PbSe2O5 (P21/c): theory against experiment

### Volume
| source | value | notes |
|---|---|---|
| r2SCAN+rVV10 | 15.26 Å³/atom | calculated |
| GGA-PBEsol | 15.41 Å³/atom | calculated |
| GGA-PBE | 16.37 Å³/atom | calculated |
| MACE-MPA-0 (machine-learned potential) | 17.8 Å³/atom | calculated |
| r²SCAN | 15.95 Å³/atom | calculated |
| lab | 15.58 Å³/atom | 295 K, diffraction |